First-principles data

compound & symmetry & case & lab value & theory & remark & result \\
\hline
InSc$_2$N$_3$ & Immm, no. 71 & external pressure of 5 GPa & - & r2SCAN & without LO-TO splitting & highest zone-center phonon frequency 577 cm⁻¹ \\
CuSO$_4$ (copper sulfate) & I$\bar{4}$, no. 82 & - & - & PBEsol+SOC & - & calculated band gap 0.33 eV \\
InY$_2$ & P6$_3$/mmc, no. 194 & - & volume 28.26 Å³/atom (diffraction) & r2SCAN & - & volume 28.4 Å³ per atom \\
HgCs$_2$Rb$_2$P$_2$ & R$\bar{3}$m, no. 166 & - & - & r2SCAN & without LO-TO splitting & highest zone-center phonon frequency 321 cm⁻¹ \\
Sr$_4$GeTeI$_2$ & P2/m, no. 10 & +1.5% [100] uniaxial strain & - & PET-OMAD-S (machine-learned potential) & - & volume 37.4 Å³ per atom \\
V2O5 & P-1 & at 12 GPa & V2O5 (Pmmn) at ambient pressure: volume 12.65 Å³/atom (diffraction) & HSE06 & doubtful: the cell isn't fully relaxed & volume 11.1 Å³ per atom \\
MoHf$_2$SiC$_4$ & P3m1, no. 156 & +2.25% [1$\bar{1}$00] uniaxial strain & - & r²SCAN-L & - & density of states within about 0.2 eV of the Fermi level 0.299 states/eV per atom; energy relative to the unstrained cell 3.948 meV/atom; uniaxial stress, positive in tension 4.162 GPa \\
AgRb$_5$O$_2$Te & P4/mmm, no. 123 & - & - & HSE06 & - & lattice constant a 5.666 Å; lattice constant c 9.662 Å; density 3.720 g/cm³; mean distance to the nearest neighbour 2.671 Å \\
Hf$_3$Te$_2$Se & R32, no. 155 & - & - & LDA & - & lowest optical phonon at the zone centre (negative if imaginary) 93.18 cm⁻¹ \\
CuCo$_3$ & Immm, no. 71 & - & - & r2SCAN & - & lattice constant a 3.540 Å; lattice constant b 3.526 Å; lattice constant c 7.066 Å; density 9.050 g/cm³; mean distance to the nearest neighbour 2.495 Å; mean distance from Cu to its 12 nearest neighbours 2.498 Å \\
Al$_3$PAs$_2$ & P3m1, no. 156 & - & - & GFN1-xTB (tight binding) & - & lowest optical phonon at the zone centre (negative if imaginary) 45.46 cm⁻¹ \\
AlGaN$_2$ & P$\bar{4}$m2, no. 115 & +1.6% (001) biaxial strain & - & r2SCAN & - & strain normal to the (001) plane -1.809 % \\
InPt$_5$ & P2/m, no. 10 & - & - & HSE06 & - & volume 15.8 Å³ per atom \\
GeSi$_7$ & P$\bar{4}$3m, no. 215 & +2.4% [111] uniaxial strain & - & B1WC & - & calculated band gap 0.96 eV \\
SiGe & I212121 & - & - & HSE06 & doubtful: it includes the strain energy of another functional's geometry & formation energy 0.01 eV per atom \\
In$_2$BP$_3$ & I$\bar{4}$m2, no. 119 & -1.5% [001] uniaxial strain & - & PBEsol & - & energy relative to the unstrained cell 1.524 meV/atom; uniaxial stress, positive in tension -1.560 GPa \\